Computed values

Q: What does r2SCAN give for BiInS$_4$Tl$_2$ [R-3m]?
A: The volume is 25.8 Å³ per atom.

Q: What does r2SCAN give for BaHgSn [P63/mmc]?
A: The volume is 34.2 Å³ per atom.
Measurements on it find a volume of 33.17 Å³/atom (diffraction).

Q: What does r²SCAN+D4 give for BrGeI [Pmmn]?
A: The volume is 33.0 Å³ per atom.

Q: What does r2SCAN give for MoSi [Pm-3m]?
A: The volume is 13.9 Å³ per atom.